crystal, symmetry, case, method, remark, average volume per atom [Å3/atom], measured
monoclinic C2H6Cd, P21/c, at 4 GPa, PET-OMAD-S+D3(BJ) (machine-learned potential), -, 8, "C2H6Cd (P21/c) at ambient pressure: volume 11.16 Å³/atom (150 K, diffraction)"
AgCuPdSn, Pmmm, -, SG4, -, 16, -
rhombohedral GaAsO3, R3m, -, LDA, -, 12, -
Nb2CSe2, R-3m, started as R-3m, optB88-vdW, -, 18, -
cubic Ti4Co3IrP4, P-43m, -, r2SCAN, -, 14, -
tetragonal K2O, P42/mnm, -, r2SCAN, -, 26, K2O (Fm-3m): volume 22.22 Å³/atom (diffraction)
rhombohedral Hg3Be2S5, R3m, -, PBEsol, -, 21, -
HgGa6Al, P4/mmm, at 10 GPa, OFR2, -, 16, -
monoclinic La4Co2ZnCd2, Pm, -1.5% biaxial strain parallel to (001), MACE-MPA-0 (machine-learned potential), -, 25, -
rhombohedral CsYbO2, R-3m, -, HSE06, -, 18, -
YbCoIn5, P4/mmm, -, r2SCAN, -, 22, volume 22.07 Å³/atom (diffraction)
orthorhombic SrMg2Hg6, Immm, +1.2% biaxial strain parallel to (001), PBEsol, -, 24, -
hexagonal perovskite CsVCl3, -, -, PBEsol, doubtful, 26, volume 26.79 Å³/atom (diffraction)
tetragonal Ta5Cr3, P4/mmm, -, HSE06, -, 16, -
rhombohedral Ge3Bi2Te6, R-3m, -, r2SCAN+rVV10, -, 30, Ge3Bi2Te6 (R3m): volume 28.37 Å³/atom (diffraction)
hexagonal SnClI3, P63mc, -, rev-vdW-DF2, -, 43, -